First-principles data

Within PBE, HfTiZr₂O₈ in I-42m, #121 (+1.5% biaxial strain in the (110) plane) is found to have an E_strain of 1.827 meV/atom and a mean biaxial stress (tension positive) of 1.939 GPa.

LiAuTe in Fddd was studied in LDA, where its conduction-band effective mass equals 0.37 m_0.

Fe₂Sb₃O₇ in Cmc2₁, #36 was studied in r2SCAN, where its maximum spin magnetic moment on a single atom equals 3.770 Bohr magnetons.

Within Stillinger-Weber (force field), Zn₄Te₃Se in P-43m, #215 is found to have a B0 of 64 GPa.

Within PBEsol, LaBiAl2O6 in I-42m is found to have an atomic volume of 10.7 Å3/atom.

Within r2SCAN, ScYO₃ in R-3c, #167 is found to have a calculated E_gap of 3.93 eV. In experiments on ScYO3 (amorphous), the band gap is 6.0 eV (film).

CSi₃ in R3m, #160 was studied in PBEsol, where its volumetric mass density equals 2.795 g/cc, its ⟨dNN⟩ equals 2.014 Å, its lattice parameter a equals 3.332 Å, its c equals 17.85 Å and its mean distance between the carbon site and the 4 closest atoms equals 1.976 Å.

Within PBE, CoNi6Al in P4/mmm is found to have an average DOS within approximately ±0.2 eV of the Fermi level of 1.133 states/eV per atom, a spin polarisation in the vicinity of the Fermi level of -60.79 % and a maximum spin magnetic moment on a single atom of 1.778 Bohr magnetons.

Within vdW-DF-cx, VMoI₆ in P-31m, #162 is found to have a net magnetization of 0.51 μ_B/atom.

Within r2SCAN, Hf₂ZrNb₂N₅ in R-3m, #166 is found to have an average DOS within approximately ±0.2 eV of the Fermi level of 0.357 states/eV per atom.

Within PBE, h-magnesium monoxide (+2.25% uniaxial strain along [0001]) is found to have an atomic volume of 11.5 Å3/atom. In the lab, unstrained MgO (Fm-3m) shows a volume of 9.34 Å³/atom (296 K, diffraction).

Within MACE-MPA-0+D3(BJ) (machine-learned potential), CdZnS₂ in P3m1, #156 (+4.5% biaxial strain in the (11-20) plane) is found to have an atomic volume of 23.4 Å3/atom.

Within PBE, alpha-GaAsO4 in P3121 (-1% biaxial strain in the (0001) plane) is found to have a lattice parameter a of 5.063 Å, a c of 11.72 Å, a volumetric mass density of 3.995 g/cc, a ⟨dNN⟩ of 1.740 Å, a distance from oxygen to the closest atom in its first coordination shell of 1.716 Å and a longest center-to-vertex distance in the O coordination polyhedron of 1.861 Å. Measurements on unstrained GaAsO4 (P3121) find a = 4.986, c = 11.375 Å (173 K, diffraction). Measurements on unstrained GaAsO4 (hexagonal, P3121) find a density of 4.2 g/cm³.

Within PBE+U, KBa2Co3O6 in Fmm2 is found to have a maximum spin magnetic moment on a single atom of 1.730 Bohr magnetons.

TaNb₃As₂Sb₂ in Pmm2, #25 was studied in PET-OMat-S (machine-learned potential), where its lowest zone-centre optic mode frequency (negative when imaginary) equals 56.29 cm^-1.

Ti₂SnO₆ in C2, #5 (-1% biaxial strain in the (001) plane) was studied in r2SCAN, where its lattice parameter a equals 9.662 Å, its lattice parameter b equals 5.338 Å, its c equals 6.065 Å, its volumetric mass density equals 3.296 g/cc, its ⟨dNN⟩ equals 1.824 Å and its distance from oxygen to the closest atom in its first coordination shell equals 1.805 Å.